Calculated properties

| crystal | space group | case | theory | remark | result | expt. |
|---|---|---|---|---|---|---|
| Si2CGe | R3m | -1.6% biaxial strain in the (0001) plane | DFT (PBEsol) | - | density of states within about 0.2 eV of the Fermi level 0.228 states/eV per atom | - |
| AgAuCa2 | Fm-3m | - | DFT (PBE) | - | lowest optical phonon at the zone centre (negative if imaginary) 48.39 cm⁻¹ | - |
| zirconium(IV) nitride (Zr3N4) | I-43d | - | DFT (PBEsol) | - | energy of formation -1.44 eV/atom | - |
| AuIrTi6 | Pm-3 | +3% uniaxial strain along [001] | DFT (LDA) | - | density of states within about 0.2 eV of the Fermi level 1.249 states/eV per atom | - |
| H2KO3PTe | Cm | - | MACE-MPA-0 (machine-learned potential) | - | volume 18.4 Å³/atom | - |
| V6CoNi | Pm-3 | +3% uniaxial strain along [001] | DFT (PBEsol) | - | volume 12.4 Å³/atom | - |
| Ti | P6/mmm | at 12 GPa | DFT (PBE) | - | volume 15.6 Å³/atom | Ti (P63/mmc) at ambient pressure: volume 17.64 Å³/atom (diffraction) |
| LiO4V2 spinel | - | - | DFT (LDA) | - | density of states within about 0.4 eV of the Fermi level 0.718 states/eV per atom; spin polarisation near the Fermi level 50.38 %; largest spin moment on one atom 0.855 μB | - |
| AlN3ScY | P3m1 | - | DFT (PBE) | - | lattice constant a 3.209 Å; lattice constant c 7.772 Å; density 4.859 g/cm³; mean distance to the nearest neighbour 2.230 Å | - |
| CNNb2 | Cmmm | Cmmm order | DFT (PBEsol) | - | density 8.170 g/cm³; mean distance to the nearest neighbour 2.178 Å; lattice constant a 4.409 Å; lattice constant b 13.28 Å; lattice constant c 4.413 Å | - |
| CSiSnZr | - | isolated sheet | PW91 | - | density of states within about 0.2 eV of the Fermi level 1.013 states/eV per atom | - |
| Sr2CrReO6 | Fm-3m | -1% biaxial strain in the (001) plane | MACE-MPA-0 (machine-learned potential) | - | volume 12.3 Å³/atom | - |
| Sc4InN5 | C2/m | -2% uniaxial strain along [100] | DFT (PBEsol) | - | longest distance from Sc to its first shell of neighbours 2.269 Å; mean transverse strain 0.424 % | - |
| GaB2N3 | Cmcm | - | rev-vdW-DF2 | doubtful | hole mass (harmonic mean over directions) 0.814 m_e | - |
| hexagonal Li3P | P63/mmc | - | GW (G0W0@PBEsol) | - | calculated smallest direct gap 2.948 eV | - |
| demicheleite-(Br) (bismuth sulfide bromide) | Pnma | +3% biaxial strain in the (100) plane | PBE+D3 | doubtful | hole mass (harmonic mean over directions) 0.909 m_e | - |
| O6TeTl6 | R-3 | - | DFT (PBE) | - | energy of formation -0.79 eV/atom | - |
| scandium aluminate (ScAlO3) | R3c | +1.2% uniaxial strain along [11-20] | DFT (PBE) | - | lattice constant a 5.109 Å; lattice constant c 13.29 Å; density 3.945 g/cm³; mean distance to the nearest neighbour 1.930 Å; shortest distance from Al to its first shell of neighbours 1.888 Å; longest distance from Al to its first shell of neighbours 2.008 Å | unstrained ScAlO3 (perovskite, Pnma): density 4.28 g/cm³ |
| GeSi4C | P3m1 | +2% biaxial strain in the (0001) plane | vdW-DF-cx | - | density of states within about 0.2 eV of the Fermi level 0.110 states/eV per atom | - |
| InMnNi2 | Fm-3m | -2.4% biaxial strain in the (001) plane, other dimensions held | DFT (PBEsol) | - | net moment 1.04 μB/atom | unstrained InMnNi2 (Fm-3m): saturation moment per atom 1.1 μB (powder, ground-state spontaneous magnetisation) |
| ordered Ga0.75Al0.25As | P3m1 | +1.5% biaxial strain in the (0001) plane, other dimensions held | GFN1-xTB (tight binding) | - | energy relative to the unstrained cell 4.175 meV/atom; mean in-plane stress, positive in tension 1.814 GPa | - |
| CuInCl4 | Cmmm | at 6 GPa | hybrid DFT (HSE06) | - | calculated smallest direct gap 1.846 eV | - |
| hexagonal GaInO3 | - | at 1.5 GPa | DFT (r2SCAN) | - | mean electron mass 0.22 m_e | - |
| alpha-beryllium sulphate | - | -3% uniaxial strain along [110], other dimensions held | DFT (PBE) | - | calculated band gap 7.16 eV | - |